Compound & Space group & System & Functional & Remark & Result & observed \\
\hline
hexagonal Ba$_{2}$Cu$_{2}$PAs & #187 & - & PET-MAD-S 1.6 (machine-learned potential) & - & V/N 24.2 A^3/atom & - \\
cubic zirconium monosulfide (ZrS) & #216 & - & DFT-HSE06 & - & V/N 23.3 A^3/atom & ZrS (P4/nmm): volume = 19.88 Å³/atom (diffraction) \\
tetragonal In$_{5}$GaP$_{2}$As$_{4}$ & #99 & at 4.5 GPa & WC & - & DOS near E$_{F}$ (about ±0.4 eV) 0.459 states/eV per atom & - \\
SnPb7Se4Te4 & Pm & -2.4% biaxial strain in the (010) plane, other dimensions held & GFN1-xTB (tight binding) & - & ΔE vs. the undeformed cell 21.29 meV/atom; mean in-plane normal stress in the tension-positive convention -5.313 GPa & - \\
rhombohedral YZrTiNi$_{9}$ intermetallic & #160 & +2% biaxial strain in the (0001) plane & DFT-HSE06 & - & calculated electronic band gap 0.00 eV & - \\
orthorhombic RuPt$_{4}$NiAl$_{4}$ intermetallic & #38 & - & PET-OMat-S (machine-learned potential) & without LO-TO splitting & highest-frequency Γ mode without LO–TO splitting 346 1/cm & - \\
Cs3LuF6 & Fm-3m & - & DFT-PBEsol & - & CBM effective mass 0.46 m_e & - \\
tetragonal WFeRu$_{6}$ intermetallic & #123 & +1.12% shear strain between [001] and [110] & DFT-PBEsol & not the ground state & calculated electronic band gap 0.00 eV & - \\
cubic cobalt copper selenide (Co$_{4}$CuSe$_{8}$) & #216 & - & PET-OMat-S (machine-learned potential) & without LO-TO splitting & highest-frequency Γ mode without LO–TO splitting 257 1/cm & - \\
hexagonal indium gold aluminum germanide (In$_{3}$AuAl$_{3}$Ge$_{2}$) & #189 & - & MACE-MPA-0 (machine-learned potential) & - & elastic stiffness c44 11.46 GPa; Poisson's ratio (Hill) 0.412; polycrystalline P-wave velocity 3.255 km s⁻¹; transverse sound velocity v$_{t}$ of the polycrystalline aggregate 1.260 km s⁻¹; Debye temperature (elastic) 154.3 K & - \\
scheelite strontium tungsten oxide & - & -3% uniaxial strain along [110] & mBJ & - & calculated electronic band gap 5.48 eV & - \\
AuAlSe2 & R3m & - & vdW-DF-cx & - & formation enthalpy -0.24 eV per atom & - \\
orthorhombic ZrAuAl intermetallic & #74 & - & PET-MAD-S 1.6 (machine-learned potential) & - & bulk modulus K 124 GPa & - \\
rhombohedral Cd$_{4}$ZnSeTe$_{4}$ & #160 & - & AM05 & - & directional harmonic mean hole mass ⟨1/m$_{h}$*⟩⁻¹ 0.157 m_e & - \\
monoclinic mercurous sulphate (Hg$_{2}$SO$_{4}$) & #13 & +1.2% biaxial strain in the (001) plane & rev-vdW-DF2 & - & V/N 17.2 A^3/atom & unstrained Hg2SO4 (P2/c): volume = 16.59 Å³/atom (295 K, diffraction) \\
GaBPAs & R3m & +2.4% biaxial strain in the (0001) plane & PET-MAD-S 1.6 (machine-learned potential) & - & ΔE vs. the undeformed cell 13.83 meV/atom; mean in-plane normal stress in the tension-positive convention 5.194 GPa & - \\
orthorhombic Ta$_{2}$RuCo$_{3}$Ni$_{2}$ intermetallic & #65 & - & mBEEF & - & magnetic moment 0.34 μB/atom & - \\
tetragonal Sc$_{2}$PtCu$_{2}$ intermetallic & #139 & - & RPA@r2SCAN & - & formation enthalpy -0.67 eV per atom & - \\
cubic TaFe$_{4}$Hg intermetallic & #216 & - & AM05 & - & magnetic moment 1.12 μB/atom & - \\
trigonal Ga$_{7}$AlN$_{4}$P$_{4}$ & #156 & - & PET-OMat-S (machine-learned potential) & - & formation enthalpy -0.25 eV per atom & - \\
monoclinic AgBi$_{2}$S$_{3}$Cl & #11 & +2% biaxial strain in the (001) plane, other dimensions held & PBE0@PBE & - & calculated electronic band gap 1.96 eV & - \\
tetragonal copper zinc titanium selenide (Cu$_{2}$ZnTiSe$_{4}$) & #121 & - & SevenNet-0 (machine-learned potential) & - & wavenumber of the lowest-lying optical phonon at the Brillouin zone centre (negative if imaginary) 35.31 1/cm & - \\
V3As2 & P4/m & - & DFT-r2SCAN & doubtful & DOS near E$_{F}$ (about ±0.4 eV) 0.544 states/eV per atom; electron spin polarization in an energy window around E$_{F}$ 17.50 %; largest single-site spin moment (m$_{max}$) 1.674 Bohr magnetons & - \\
Zr3PtGa5 & P-62m & - & AM05 & doubtful: it includes the strain energy of another functional's geometry & formation enthalpy -0.72 eV per atom & - \\